Simulation summary

Zr2AlN (P63/mmc), (10-10) surface | DFT-PBEsol | surface formation energy: 1.74 J/m2
orthorhombic FeGaO3 (Pna21), (112) surface | r2SCAN+U | surface formation energy: 1.40 J/m2
Ag5In2Cl12 (P-1) | DFT (r2SCAN) | density: 4.13 g/cc | energy relative to competing phases: 46 meV atom⁻¹ | cohesion energy: 2.74 eV per atom
GaAl2N3 (Cm) | a calculation of effective masses (r2SCAN on HSE06's structure, without spin-orbit coupling) | conduction-band density of states effective mass: 0.28 m_0 | DOS effective mass m_d* for holes: 3.23 m_0 | average hole effective mass: 1.86 m_0 | minimum interband spacing to the next-higher band over near-edge electron states: 1.72 eV | electron effective mass in the lightest direction: 0.28 m_0 | effective electron mass m_n* in the direction of largest mass: 0.29 m_0
Ti5CuGa3 (P63/mcm) | DFT (r2SCAN) | shear modulus G: 77 GPa | elastic modulus: 192 GPa
Ba2SrMoO6 (P21/c) | a photodiode's simulation (drift-diffusion, with HSE06's gap and AMSET on r2SCAN's bands) | PD bandwidth: 0.93 GHz | η × f_3dB: 0.93 GHz | saturation photocurrent density: 144.9 A/cm² | quantum efficiency at a wavelength of 248 nm: 100 %
SrZn2As2 (P-3m1) | hybrid DFT (HSE06) | atomic volume: 22.6 Å³ per atom
L21 MgNi2Sb | the Boltzmann equation for a metal (r2SCAN, scaled by Ziman's formula, with PBEsol's spin-orbit correction) | Ziman resistivity ρ_e-ph at T = 77 K (r²SCAN plus SOC correction, if any): 4.17 micro-ohm cm
Rb3NaCr2O8 (P-3m1) | DFT (r2SCAN) | shear modulus G: 18 GPa | elastic modulus: 46 GPa
BiInTa2O8 (P2/c) | Meep, on r2SCAN+rVV10 with the gap of HSE06 | zone efficiency of a planar lens at 633 nm: 41.6 %
Sr3Ga2P4 (C2/c) | Boltzmann equation in r2SCAN | r2SCAN BTE coherent share of κ_lat at 300 K: 7.48 % | lattice thermal conductivity anisotropy ratio κ_max/κ_min at 300 K (BTE, r2SCAN): 1.30 | smallest eigenvalue of the κ_L tensor at 300 K (r2SCAN-BTE): 1.98 W/m-K | mean fractional phonon linewidth at T = 300 K from r²SCAN Boltzmann transport calculations: 1.70 % | lattice thermal conductivity (κ_xx + κ_yy + κ_zz)/3 at 300 K in r2SCAN: 2.35 W/m-K
calcium pyrotantalate (Ca2Ta2O7) (C2/m) | DFT (r2SCAN) | density: 5.22 g/cc | energy relative to competing phases: 58 meV atom⁻¹ | cohesion energy: 6.90 eV per atom
Sc4NiBi2 (I4/mcm) | DFT (r2SCAN) | atomic volume: 23.6 Å³ per atom
FeSi-type RuSi (P213) | an optimally tuned hybrid (PBE-based, with a spin-orbit correction) | theoretical E_g^dir − E_g (optimally tuned hybrid): 0.10 eV
Ga2ZrO5 (Pnma) | DFT (r2SCAN) | atomic volume: 10.8 Å³ per atom
TiAsTe (Immm) | DFT (r2SCAN) | atomic volume: 20.3 Å³ per atom [expt.: volume = 20.00 Å³/atom (153 K, diffraction)]
full-Heusler Co2MnSi | r2SCAN+DMFT at 600 K with a fixed double counting, paramagnetic, with an assumed rate for phonons | dc resistivity ρ at T = 600 K (DMFT): 170 micro-ohm cm | thermopower S (DMFT, PM phase, 600 K): -25 μV K⁻¹
CdAs2 (Pna21) | DFT (r2SCAN) | theoretical minimum direct band gap: 1.23 eV
CsCl-type CaPd (Pm-3m) | isotropic Eliashberg theory in r2SCAN | r2SCAN superconducting transition temperature from isotropic Eliashberg theory: 0.0 K
Lu5SbTe5 (C2/m) | linear response in r2SCAN | electron-phonon coupling constant λ (r2SCAN): 0.26
ScOsB2 (Pnma) | DFT (r2SCAN) | K_0: 240 GPa
Na3Mn2SbO6 (C2/m), start: HSE06 | DFT (HSE06) | HSE06 starting-point band gap for G0W0: 2.73 eV
K3BrCl2 (P-3m1) | optB86b-vdW | net magnetic moment μ: 0.00 μB per atom
CuGeAsTe (Pca2_1) | r2SCAN+rVV10 | shear modulus G: 31 GPa | elastic modulus: 81 GPa
LiHf3H8 (Pm-3m) | phonons alone in r2SCAN, at 300 K | electron MFP at 300 K from r²SCAN: 9.6 nm
MgZn3O4 (Pmn21), temperature: 300, mass of: Mg, mass: 10.7 | Boltzmann equation in r2SCAN, with Mg's mass set to 10.7 | directionally averaged κ_L at 300 K from the r2SCAN phonon BTE with one element's mass altered: 25.15 W/m-K | largest eigenvalue of κ_lat (r2SCAN, phonon BTE, T = 300 K, one element's mass altered): 27.91 W/m-K | r2SCAN BTE phonon thermal conductivity κ_ph in the direction of poorest heat conduction at 300 K, with one element assigned a different mass: 23.22 W/m-K | ratio of κ_ph along the most conductive direction to that along the least conductive at 300 K with one element assigned a different mass (Boltzmann transport, r²SCAN meta-GGA): 1.20 | isotopically pure average lattice thermal conductivity at 300 K (r2SCAN, BTE, one element's mass changed): 26.77 W/m-K | mean fractional linewidth ⟨Γ/ω⟩ at T = 300 K from the phonon BTE (r2SCAN, one element assigned a different mass): 0.99 %
SrCaSi4 (P-3m1) | DFT (r2SCAN) | ΔH_f: -0.41 eV per atom
Ga2AlN3 (Imm2), temperature: 300 | hybrid DFT (HSE06) | lattice thermal conductivity along the most conductive direction at 300 K from the Boltzmann transport equation with HSE06: 152.18 W/m-K | direction-averaged LTC in the isotopically pure limit at 300 K (phonon BTE at the HSE06 level): 138.83 W/m-K | τ_4ph⁻¹/τ_tot⁻¹ for heat-carrying phonons at T = 300 K (HSE06, Boltzmann equation): 2.0 % | thermal-conductivity-weighted median phonon mean free path at 300 K from HSE06 BTE calculations: 376.7 nm | HSE06 lattice thermal conductivity in the a direction at 300 K from the phonon BTE: 152.18 W/m-K | HSE06 phonon thermal conductivity in the b direction at 300 K from Boltzmann transport theory: 115.27 W/m-K
Sr3TaAs3O (Pnma) | AMSET without the carriers' screening of phonons (r2SCAN's bands fitted to HSE06's, with spin-orbit coupling) | μ_p at 600 K from AMSET: 4 cm2/V·s | maximum p-type power factor at 600 K from AMSET: 2.0 μW/(cm K²) | Seebeck coefficient calculated with AMSET at 600 K and a hole concentration of 10¹⁹ cm⁻³: 387 μV K⁻¹ | peak p-type ZT at 600 K with an assumed lattice thermal conductivity: 0.12 | AMSET hole mobility along the second-best axis at 600 K: 6 cm2/V·s | 1/τ_POP (holes, pure crystal, 600 K): 317.6 per ps
AgBiTe2 (R-3m) | rev-vdW-DF2 | ΔH_f: -0.14 eV per atom
half-Heusler ThNiSn | hybrid DFT (HSE06) | theoretical band gap: 0.57 eV
Zn3InGaO6 (R3m) | hybrid DFT (HSE06) | HSE06 lattice thermal conductivity in the a direction at 300 K from the phonon BTE: 28.77 W/m-K | HSE06 phonon thermal conductivity in the b direction at 300 K from Boltzmann transport theory: 28.77 W/m-K | κ_L along c at 300 K (HSE06, phonon BTE): 15.83 W/m-K | thermal-conductivity-weighted median phonon mean free path at 300 K from HSE06 BTE calculations: 130.9 nm | direction-averaged LTC in the isotopically pure limit at 300 K (phonon BTE at the HSE06 level): 25.43 W/m-K | τ_4ph⁻¹/τ_tot⁻¹ for heat-carrying phonons at T = 300 K (HSE06, Boltzmann equation): 6.6 %